Simulation summary

## BaSrTiSe4 (space group P21/m)
PBEsol results
volume: 29.0 Å³ per atom

## CsK2InCl6 (space group R3, #146), biaxial ε∥ = +2%, (0001) plane
r2SCAN results
volume: 35.1 Å³ per atom

## TiNb2Al9 (space group Fmmm, #69), P = 5 GPa
optPBE-vdW results
density of states within about 0.4 eV of the Fermi level: 0.283 states/eV per atom

## RbLi2F3 (space group I4/mmm, #139)
LDA results
electron effective mass: 0.56 electron masses

## KInS2 (space group R-3m)
PET-OMAD-S (machine-learned potential) results
volume: 23.5 Å³ per atom
measured: KInS2 (C2/c): volume = 27.91 Å³/atom (diffraction)

## MgZn2N2 (space group P-3m1)
sX-LDA results
calculated band gap: 1.24 eV

## δ-WN (space group P-6m2), +3.6% shear strain between [1-100] and [11-20]
r2SCAN results
remark: without LO-TO splitting
highest zone-center phonon: 478 cm⁻¹

## Y6AgAu3In2 (space group I4mm, #107)
r2SCAN results
formation energy: -0.74 eV per atom

## Ti3GaC (space group Cmcm), -2.4% uniaxial strain along [001], other dimensions held
r2SCAN results
lowest optical phonon at the zone centre (negative if imaginary): 143.0 cm⁻¹

## LaNiZn (space group P4/nmm, #129), using the LaNiAl cell parameters
PBEsol results
mean distance to the nearest neighbour: 2.625 Å
mean distance from the Zn site to its 4 nearest neighbours: 2.519 Å

## MgRh5 (space group R32, #155)
r2SCAN results
remark: without LO-TO splitting
highest zone-center phonon: 327 cm⁻¹

## LiCuZn2 (space group P63/mmc, #194)
PET-MAD-S 1.6 (machine-learned potential) results
elastic constant C44: 18.97 GPa
Poisson's ratio (Hill average): 0.361
longitudinal speed of sound in a polycrystal: 3.887 km/s
transverse speed of sound in a polycrystal: 1.810 km/s
elastic Debye temperature: 249.3 K

## CuYTe2 (space group I-42d, #122), using the CuInTe2 cell parameters
r2SCAN results
remark: without LO-TO splitting
highest zone-center phonon: 205 cm⁻¹

## Zr2PtAl3 (space group P3m1)
r2SCAN results
density: 7.009 g/cm³
mean distance to the nearest neighbour: 2.774 Å
lattice constant a: 2.985 Å
lattice constant c: 14.08 Å
mean distance from the Zr site to its 12 nearest neighbours: 3.095 Å

## GeSe2 (space group P41212, #92)
PBEsol results
remark: without LO-TO splitting
highest zone-center phonon: 297 cm⁻¹

## L12 TiAl3 (space group Pm-3m)
PET-MAD-S 1.6 (machine-learned potential) results
remark: without LO-TO splitting
highest zone-center phonon: 362 cm⁻¹

## C2HgN2Se2 (space group P21/c)
rVV10 results
remark: without LO-TO splitting
highest zone-center phonon: 2108 cm⁻¹

## LaCoBN (space group P4/nmm, #129)
r2SCAN results
density: 7.256 g/cm³
mean distance to the nearest neighbour: 1.909 Å
lattice constant a: 3.719 Å
mean distance from the Co site to its 4 nearest neighbours: 2.102 Å

## InAl5Sb6 (space group P3m1, #156)
r2SCAN results
density: 4.468 g/cm³
mean distance to the nearest neighbour: 2.690 Å
lattice constant a: 4.396 Å
lattice constant c: 21.77 Å
mean distance from the Al site to its 4 nearest neighbours: 2.687 Å

## Cs2TeBr3Cl3 (space group Cm, #8)
r2SCAN+rVV10 results
remark: doubtful
electron effective mass: 0.49 electron masses

## WVSi2 (space group P4mm, #99)
PBEsol results
calculated band gap: 0.00 eV

## PSF3 (space group Pmn21), at 0.5 GPa
PET-MAD-S 1.6+D3(BJ) (machine-learned potential) results
volume: 17.0 Å³ per atom

## wurtzite CdSe, biaxial ε∥ = -1%, (10-10) plane
bond-order (force field) results
energy relative to the unstrained cell: 1.409 meV/atom
mean in-plane stress, positive in tension: -0.888 GPa

## SeOF2 (space group P21/m, #11)
sX-LDA results
calculated band gap: 5.47 eV